As measured, Ca2SiO4 (P21/c) at ambient pressure has a bulk modulus of 103 GPa (powder). WC predicts that Ca2SiO4 (space group I4/mmm) (at 16 GPa) has a bulk modulus K of 239 GPa. hybrid DFT (HSE06) gives the titanium tin oxide TiSn3O8 (space group #71) (+2% biaxial strain in the (001) plane, other dimensions held) an average nearest-neighbor distance ⟨d_NN⟩ of 2.030 Å, a shortest Ti–X distance (X in the first shell) of 1.980 Å and a longest center-to-vertex distance in the Ti coordination polyhedron of 2.047 Å. PBE0-1/3 predicts that the magnesium cadmium tin sulfide MgCd2Sn2S5 (space group #166) has a theoretical direct band gap of 1.974 eV. PET-OMat-S (machine-learned potential) predicts that the barium lanthanum iron oxide BaLaFeO4 (space group #107) has a volume per atom of 15.2 Å³ per atom. DFT (PBEsol) gives the barium bismuth hafnium oxide BaBi2HfO6 (space group #146) (remark: doubtful) a m_h* (harmonic average over directions) of 1.709 m_0. DFT (LDA) predicts that Ir2GeSi (space group #129) has a formation energy from the elements of -0.28 eV atom⁻¹. DFT (PBEsol) gives BaCo2Sn2 intermetallic (space group #139) a formation energy from the elements of -0.21 eV atom⁻¹. DFT (LDA) predicts that the lead cadmium tin selenide PbCdSnSe3 (space group #156) (remark: doubtful: it includes the strain energy of another functional's geometry) has a formation energy from the elements of -0.46 eV atom⁻¹. HSE03 predicts that C11H7AuIN (space group P-1) (at 4 GPa) has a theoretical direct band gap of 2.821 eV. DFT (LDA) gives beta-BeO (+3% biaxial strain in the (100) plane) an electron band mass of 0.58 m_0. DFT (LDA) gives Sn2Sb2Te3S2 (space group Cm) (-1.5% biaxial strain in the (100) plane) (remark: doubtful) a total energy per atom referenced to zero strain of 4.887 meV per atom. PET-MAD-S 1.6 (machine-learned potential) predicts that the indium gallium aluminum antimonide InGa2AlSb4 (space group #111) has a Voigt–Reuss–Hill shear modulus of 24.67 GPa, a Young's modulus (Voigt–Reuss–Hill average) of 62.89 GPa, a single-crystal elastic constant C11 of 68.08 GPa, a single-crystal elastic constant C12 of 35.02 GPa, a single-crystal elastic constant C13 of 35.51 GPa and a single-crystal elastic constant C33 of 70.25 GPa. DFT (r2SCAN) gives Cs2TeO4 (space group I4/mmm) a m_h* (harmonic average over directions) of 1.723 m_0, a Voigt–Reuss–Hill shear modulus of 32.64 GPa, a Young's modulus (Voigt–Reuss–Hill average) of 78.50 GPa, a single-crystal elastic constant C11 of 153.2 GPa and a single-crystal elastic constant C12 of 27.31 GPa. DFT (LDA) gives AgAlGeSe4 (space group I-4) a minimum optical phonon frequency ω_min at the Γ point (imaginary modes negative) of 52.95 cm^-1. HISS predicts that Nb2MnFeIr2Al2 (space group #115) (+0.75% biaxial strain in the (001) plane) (remark: doubtful: the cells may be in different spin or electronic states, so their differences needn't come from the stated change) has a net spin moment of 0.12 μB per atom. SevenNet-0 (machine-learned potential) predicts that Ba3In2O5Se (space group #123) has a Voigt–Reuss–Hill shear modulus of 24.38 GPa, a Young's modulus (Voigt–Reuss–Hill average) of 65.12 GPa, a single-crystal elastic constant C11 of 116.7 GPa, a single-crystal elastic constant C12 of 87.44 GPa, a single-crystal elastic constant C13 of 38.22 GPa and a single-crystal elastic constant C33 of 74.53 GPa. TASK predicts that Au3TaS3Te (space group R3m) has a m_h* (harmonic average over directions) of 0.469 m_0. DFT (PBEsol) predicts that CuGa2AsS2 (space group #119) has a single-crystal elastic constant C44 of 49.43 GPa, a Voigt-Reuss-Hill Poisson ratio ν_VRH of 0.293, a longitudinal sound speed in the polycrystalline material of 5.198 km s⁻¹, a shear sound speed (polycrystalline) of 2.813 km s⁻¹ and an elastic Debye temperature θ_D of 345.8 K. DFT (r2SCAN) gives the barium calcium antimonide BaCaSb (space group #129) (remark: without LO-TO splitting) a highest Γ-point phonon frequency of 204 cm^-1. MACE-MPA-0 (machine-learned potential) predicts that Mn5Co intermetallic (space group #189) has a volume per atom of 10.7 Å³ per atom. r2SCAN+rVV10 predicts that the niobium tin platinum sulfide NbSnPt2S8 (space group #10) has a formation energy from the elements of -0.68 eV atom⁻¹. DFT (r2SCAN) predicts that ReMoPAs3 (space group #8) has a volume per atom of 16.2 Å³ per atom. DFT (r2SCAN) predicts that Be2BO3H (space group R-3c) (+3% biaxial strain in the (0001) plane) has a volume per atom of 9.9 Å³ per atom. DFT (LDA) gives HfVRuNi intermetallic (space group #99) (on the lattice of HfTiRuNi) a DOS within ~0.2 eV of E_F of 1.280 states/eV per atom, an average Fermi velocity of 1.914 10⁵ m/s and a maximum local spin moment of 0.000 μ_B.